Simulation summary

hybrid DFT (HSE06) gives HgZnS2 (No. 156) a calculated electronic band gap of 1.44 eV. DFT (r2SCAN) predicts that Sc10Ge3Sb3 (No. 189) has a calculated electronic band gap of 0.00 eV. hybrid DFT (HSE06) predicts that Ca2TiO4 (No. 55) has a calculated electronic band gap of 4.33 eV. hybrid DFT (HSE06) predicts that AgIn2AsTe2 (Cc) has a calculated electronic band gap of 0.64 eV. hybrid DFT (HSE06) predicts that GaOF (No. 31) has a calculated electronic band gap of 4.15 eV. DD-RSH-CAM with spin-orbit coupling predicts that ZnBe2S3 (No. 43) has a calculated electronic band gap of 4.68 eV. DFT (r2SCAN) gives ScHf2Sb (No. 82) a calculated electronic band gap of 0.00 eV. hybrid DFT (HSE06) predicts that Ag2ZnSnTeS3 (No. 8) has a calculated electronic band gap of 0.93 eV. r2SCAN+rVV10 gives Sc5As4Te (Immm) a calculated electronic band gap of 0.00 eV. DFT (r2SCAN) gives Zr3MoN6 (No. 36) a calculated electronic band gap of 1.85 eV. hybrid DFT (HSE06) predicts that Bi2MoO6 (Aea2) has a calculated electronic band gap of 3.52 eV. Experiment gives Bi2MoO6 (Pca21) an optical gap of 2.77 eV (indirect-gap Tauc analysis, UV-Vis DRS Tauc plot). hybrid DFT (HSE06) predicts that KGdS2 (No. 166) has a calculated electronic band gap of 3.30 eV. When KGdS2 (R-3m) is measured, the optical gap is 3.76 eV (at room temperature, from photoluminescence excitation spectra, on an Eu-doped single crystal). hybrid DFT (HSE06) predicts that Tl2PdF6 (No. 225) has a calculated electronic band gap of 2.80 eV. DD-r2SCANH with spin-orbit coupling predicts that Cu2BeSiTe4 (No. 82) has a calculated electronic band gap of 1.14 eV. hybrid DFT (HSE06) predicts that cubic SrSnO3 (Pm-3m) has a calculated electronic band gap of 3.14 eV. In the lab, SrSnO3 (orthorhombic perovskite, Pnma) shows a band gap of 4.27 eV (indirect). hybrid DFT (HSE06) predicts that Hg4GeS6 (No. 9) has a calculated electronic band gap of 1.15 eV. hybrid DFT (HSE06) predicts that InSbF6 (R-3) has a calculated electronic band gap of 3.93 eV. DFT (r2SCAN) gives Gd2Mo3O12 (No. 113) a calculated electronic band gap of 4.03 eV. hybrid DFT (HSE06) gives NaInP2Se6 (No. 43) a calculated electronic band gap of 2.48 eV. DFT (r2SCAN) predicts that NbFe3Ni12 (Im-3m) has a calculated electronic band gap of 0.00 eV. hybrid DFT (HSE06) predicts that Ca3TaN3 (No. 63) has a calculated electronic band gap of 1.19 eV. hybrid DFT (HSE06) predicts that BaNb2O3(AsO4)2 (No. 167) has a calculated electronic band gap of 4.09 eV. optB86b-vdW gives La2YC6 (No. 12) a calculated electronic band gap of 0.00 eV. G0W0 with spin-orbit coupling predicts that ZnIn2SnP4 (No. 82) has a calculated electronic band gap of 1.50 eV. HSE06+D3 predicts that Er3Ga5O12 garnet (remark: 4f levels left out) has a calculated electronic band gap of 5.47 eV. DFT (r2SCAN) gives La3RhSe2 (No. 71) a calculated electronic band gap of 0.00 eV. r2SCANh predicts that Ge3Si (P-4m2) has a calculated electronic band gap of 0.99 eV. DFT-PBEsol predicts that Nd2BiO2 (No. 139) (remark: 4f levels left out) has a calculated electronic band gap of 0.00 eV. DD-RSH-CAM predicts that rhombohedral AlF3 has a calculated electronic band gap of 15.49 eV. Measurements on it find a band gap of 11.0 eV (approximate value). hybrid DFT (HSE06) gives YSbSe3 (P21/m) a calculated electronic band gap of 1.34 eV. hybrid DFT (HSE06) gives BaAsF (Cmcm) a calculated electronic band gap of 0.00 eV. DFT (r2SCAN) predicts that Sc2PdAl (No. 123) has a calculated electronic band gap of 0.00 eV.